Task: estimate the r2SCAN result for IrNiCuAl3 in P4mm.
Answer: density of states within about 0.2 eV of the Fermi energy 0.217 states/eV per atom

Q: What does CHGNet 0.3.0 (machine-learned potential) give for FeSi-type cobalt monosilicide(0 0 1) surface (11.1 Å film)?
A: The γ_surf is 0.93 J/m².

Q: What does vdW-DF-cx give for tantalum pentoxide(0 1 0) surface in Cmmm (19.5 Å film)?
A: The ionisation energy is 5.50 eV.

Q: What does LDA give for Zn_In in α′-Ag3In in Pm-3m (1 in 8)?
A: The density of states within about 0.4 eV of the Fermi energy is 0.301 states/eV per atom.

Q: What does HSE06@PBE give for LaBiOSe2(1 0 1) surface in P4/nmm (7.9 Å film)?
A: The computed E_g^dir is 0.830 eV.

Q: What does r2SCAN+D3(BJ) give for a freestanding sheet of Sn2GeSSe5 in Cm (2 layers)?
A: The cleaving energy is 0.32 J/m².

As measured, AlN (P63mc) has a volume of 10.43 Å³/atom (diffraction).
Task: estimate the LDA result for B1 aluminum nitride.
Answer: atomic volume 8.1 Å3/atom

Q: What does PBE give for Ti2Sn(11-20) surface in P6_3/mmc (9.4 Å film) (remark: doubtful: it includes the strain energy of another functional's geometry)?
A: The γ_surf is 1.34 J/m².

Q: What does revPBE give for VCr2Ta3C6 in P3?
A: The computed bandgap energy is 0.00 eV.

Q: What does PET-MAD-S 1.6 (machine-learned potential) give for ordered AlP0.2As0.8 in R3m?
A: The Voigt–Reuss–Hill shear modulus is 40.84 GPa, the Hill-averaged Young's modulus is 102.6 GPa, the C11 is 132.7 GPa, the C12 is 42.65 GPa, the C13 is 34.19 GPa and the C33 is 142.2 GPa.

Task: estimate the MACE-MPA-0+D3(BJ) (machine-learned potential) result for a freestanding sheet of Hf3SnSe2S6 in C2/m (2 layers).
Answer: cleaving energy 0.41 J/m²

Task: estimate the PBE+D3(BJ) result for zinc blende Sn0.5Ge0.5(1 1 0) surface (10.8 Å film, hydrogen-capped).
Answer: computed bandgap energy 0.48 eV